Crystal, Symmetry, Case, Theory, Remark, Result, observed
BeLa2Sb2Te, No. 187, pressurized to 3 GPa, r2SCAN, -, (V − V_0)/V_0 -7.087 %, -
Fe3CoB2, No. 42, "biaxial ε_∥ = -0.8%, (010) plane", LDA, -, magnetization M 0.8 Bohr magnetons per atom, -
CsCl-type RuAl, -, pressurized to 6 GPa, PBE, -, volume 13 Å^3/atom, RuAl (Pm-3m) at ambient pressure: volume 13.39 Å³/atom (diffraction)
NbMo2S3Se3, -, "2D sheet, strained +2% along both in-plane axes", PBE, doubtful, WF 5.5 eV, -
Bi3SbSe6, -, "2D sheet, uniaxial ΔL/L_0 = +2% along the in-plane direction orthogonal to a shortest lattice vector", rSCAN, doubtful, E_vac − E_VBM 6.0 eV, -
ordered InSe0.5S0.5, No. 160, -, LDA, -, calculated bandgap energy 0.4 eV, -
Tl3RuF6, Fm-3m, -, PBEsol, -, "near-Fermi-level density of states (DOS, window half-width ≈ 0.2 eV) 0.749 states/eV per atom; near-E_F spin polarization -99.99 %; max. atomic spin moment m_s 0.858 Bohr magnetons", -
In2WO6, No. 136, "biaxial ε_∥ = +2%, (001) plane", PET-MAD-S 1.6 (machine-learned potential), -, lowest optical-branch frequency at the BZ center (negative for an imaginary mode) 64.12 cm⁻¹, -
NbCd, No. 51, -, CHGNet 0.3.0 (machine-learned potential), -, volume 19 Å^3/atom, -
Cs2BiSbO4, C2, -, PBE, -, heat of formation -1.4 eV per atom, -
Ti3Cr2N5, C2/m, "+1.6% biaxial strain in the (010) plane, other dimensions held", MACE-MPA-0 (machine-learned potential), -, "strain energy per atom 7.441 meV atom⁻¹; average in-plane normal stress (+ tensile, − compressive) 7.766 GPa", -
NiAs-type TiAs, P63/mmc, -, PBEsol, without LO-TO splitting, top zone-centre optical mode 283 cm⁻¹, -
MgGeO3, No. 8, -, r2SCAN, -, electron effective mass 0.30 m_0, -
Cd3PAs, No. 187, -, PBEsol, -, heat of formation 0.0 eV per atom, -
Na3AgS2, Ibam, -, RPBE, -, electron effective mass 0.38 m_0, -
Hf2Zr2Ti3N7, No. 160, -, PET-OMAD-S (machine-learned potential), -, heat of formation -1.9 eV per atom, -